Crystal, Symmetry, Case, Method, Remark, Calculated band gap [eV], measured
foordite (Nb2SnO6), -, -, B3LYP, -, 3.3, "optical gap 2.33 eV (roughly, with about 2.45 eV in most powders from a flux, at an unstated temperature, by diffuse reflectance)"
melilite-type CdSr2Ge2OS6, -, -, HSEsol, -, 3.6, band gap 3.13 eV (tetragonal)
tetragonal BiOBr, P4/nmm, -, hybrid DFT (HSE06), -, 3.3, band gap 2.87 eV
stannite SnCdCu2Se4, -, -, r2SCAN+D3, -, 0.0, band gap 0.89 eV (tetragonal)
hauerite (MnS2), Pa-3, -, r2SCAN0, -, 3.4, band gap 2.0 eV (approximate value quoted from Zhou et al.)
rock-salt SrS, Fm-3m, on the r2SCAN+rVV10 structure, evGW0, -, 4.6, band gap 4.1 eV (298 K)
Fe2SrAs2, I4/mmm, -, BEEF-vdW, -, 0.0, -
BiKSe2, R-3m, on the r2SCAN+rVV10 structure, HSE06 with spin-orbit coupling, -, 1.2, "band gap 1.09 eV (powder, diffuse reflectance)"
vacancy-ordered double perovskite SnRb2Br6, -, -, r2SCAN0, -, 3.4, -
NaCl-type HoN, -, on the r2SCAN structure, B3LYP, 4f levels left out, 1.4, "HoN (Fm-3m): smallest direct gap 1.48 eV (film, optical spectroscopy)"
Cu12Sb4S13, I-43m, on the r2SCAN structure, LAK, -, 0.0, -
RbCu2VS4, Ama2, -, r2SCAN0, -, 3.1, band gap 1.45 eV (optical measurement)
stannite-type SnCoCu2S4, -, on the r2SCAN structure, G₀W₀@r2SCAN, -, 1.0, -
Ti4O7, P-1, on the r2SCAN+U structure, r2SCANh, -, 0.9, "Ti4O7 (phase not stated): optical gap 0.25 eV (low-temperature phase, absorption onset near 5 um, optical absorption onset)"
ferroelectric NaNO2, -, -, optB86b-vdW, -, 2.4, optical gap 3.14 eV (293 K)
GaSm4SbS9, Aea2, -, r2SCAN+D4, 4f levels left out, 2.6, optical gap 2.23 eV (orthorhombic)
V2ZnBa2O8, P21/c, on the r2SCAN structure, hybrid DFT (HSE06), -, 5.2, -
Pb4V2O21Se6, Fdd2, on the HSE06 structure, DD-RSH-CAM with spin-orbit coupling, -, 5.2, -
CsInCl3, I4/m, on the r2SCAN+rVV10 structure, DD-r2SCANH with spin-orbit coupling, -, 3.6, "optical gap 2.9 eV (charge-ordered distorted double perovskite, 300 K, optical absorbance in diamond anvil cell)"
SnAg2BaS4, I222, on the r2SCAN structure, DD-RSH-CAM with spin-orbit coupling, -, 1.9, "band gap 1.88 eV (orthorhombic, single crystal)"
Mg7Si4O16H2, C2, -, optB88-vdW, -, 4.5, -
cooperite (PtS), -, -, DFT (PBE), -, 0.4, optical gap 0.8 eV (298 K)
RbScSe2O6, P63mc, -, HSE06+D3, -, 5.9, "optical gap 4.9 eV (298 K, UV-vis diffuse reflectance)"
Bi2Mo3O12, P21/c, -, PBE0, -, 4.7, band gap 2.88 eV